Crystal & Symmetry & Case & Functional & Cell volume per atom [A^3/atom] & expt. \\
\hline
VIr3 & Pm-3m & - & SevenNet-l3i5 (machine-learned potential) & 14 & volume 13.85 Å³/atom (diffraction) \\
D022 TaAl3 & I4/mmm & - & MACE-MPA-0 (machine-learned potential) & 15 & volume 15.75 Å³/atom (293 K, diffraction) \\
hcp Rh & P63/mmc & +1% uniaxial strain along [0001] & PBE & 14 & unstrained Rh (Fm-3m): volume 13.75 Å³/atom (diffraction) \\
Au & Fm-3m & - & SCAN & 17 & volume 16.96 Å³/atom (diffraction) \\
ZrSiC2 & R3m & +3% (0001) biaxial strain & PBE & 14 & - \\
CoAgAl2 & P4/mmm & +2% uniaxial strain along [001] & rVV10 & 14 & - \\
Sb2STe2 & R3m & - & PET-MAD-S 1.6+D3(BJ) (machine-learned potential) & 30 & - \\
AuC6 & P6/mmm & P = 6 GPa & r2SCAN+SOC & 11 & - \\
hexagonal WSi2 & - & +2.25% (10-10) biaxial strain & r2SCAN & 14 & unstrained WSi2 (I4/mmm): volume 13.48 Å³/atom (diffraction) \\
Ti2Se3Te & P3m1 & - & PBE+D3(BJ) & 22 & - \\
spinel CdCr2O4 & - & alternating spin-up and spin-down (001) planes & r2SCAN & 11 & CdCr2O4 (Fd-3m): volume 11.34 Å³/atom (diffraction) \\
ZnSe & R3m & +1.5% (0001) biaxial strain & Stillinger-Weber (force field) & 23 & unstrained ZnSe (F-43m): volume 22.76 Å³/atom (diffraction) \\
Sc3GaAlN5 & R3m & - & PBE & 11 & - \\
Li4AuCuSb2 & R3m & +1% (0001) biaxial strain & optB88-vdW & 18 & - \\
CsCl-type TiCu & - & - & LDA & 14 & TiCu (P4/mmm): volume 14.08 Å³/atom (diffraction) \\
Zr3GeO8 & I-42m & -0.5% [100] uniaxial strain & PBE & 11 & unstrained Zr3GeO8 (I-42m): volume 10.91 Å³/atom (diffraction) \\
PbAl2ZrO6 & I-42m & - & r2SCAN & 10 & - \\
Fe5Co2Pd2Ni & Amm2 & -2% uniaxial strain along [100] & MACE-MPA-0 (machine-learned potential) & 13 & - \\
Hf2W2C3 & R-3m & - & PET-OMat-S (machine-learned potential) & 13 & - \\
CaF2 & Pnma & - & PBE & 13 & CaF2 (Fm-3m): volume 13.59 Å³/atom (diffraction) \\
SrTaNb2O6 & Amm2 & - & SevenNet-l3i5 (machine-learned potential) & 13 & - \\
scotlandite (PbSO3) & - & - & PBEsol & 14 & volume 14.77 Å³/atom (diffraction) \\
Zr3N2O3 & Cmcm & +0.5% [001] uniaxial strain & PET-OMAD-S (machine-learned potential) & 14 & - \\
2H-WSSe & - & - & PBE+D3(BJ) & 19 & - \\